Calculated properties

[PET-MAD-S 1.6 (machine-learned potential)] CsRbLiInH₆ (space group P3m1), -1.6% equibiaxial strain in (0001): volume = 16.6 Å3/atom
[PET-MAD-S 1.6 (machine-learned potential)] Ge₄SSe₂Te (space group R3m): volume = 24.1 Å3/atom
[GFN1-xTB (tight binding)] SiGe (space group Pmma), +3% equibiaxial strain in (010): volume = 24.1 Å3/atom
[optB88-vdW] rhombohedral Bi2Se3 (space group R-3m), +1.2% uniaxial strain along [11-20]: volume = 29.6 Å3/atom [lab value: unstrained Bi2Se3 (R-3m): volume 28.38 Å³/atom (diffraction)]
[HSE06] Ca₂PdZn₂ intermetallic (space group C2/m): volume = 22.7 Å3/atom
[r2SCAN+SOC] YRuIr intermetallic (space group Imma), -1.5% equibiaxial strain in (001): volume = 17.6 Å3/atom
[PBEsol] PdCuZn₂ intermetallic (space group P4/mmm): volume = 13.0 Å3/atom
[PET-MAD-S 1.6 (machine-learned potential)] tungsten oxide WO₂ (space group Fm3̄m), +1% equibiaxial strain in (001): volume = 9.8 Å3/atom [lab value: unstrained WO2 (P21/c): volume 11.09 Å³/atom (diffraction)]
[r2SCAN+D3(BJ)] WNbS₃Te (space group P3m1): volume = 20.3 Å3/atom
[PET-OMAD-S (machine-learned potential)] WPt₂Cu intermetallic (space group P4/mmm), +0.75% equibiaxial strain in (100): volume = 14.3 Å3/atom
[PET-OMat-S (machine-learned potential)] lithium nickel hydride LiNiH₃ (space group Pm3̄m): volume = 6.8 Å3/atom
[HSE06] barium manganese arsenide BaMnAs (space group P4/nmm) (remark: doubtful: it relaxed to a cell whose proportions differ from the given one's by over 8%): volume = 31.0 Å3/atom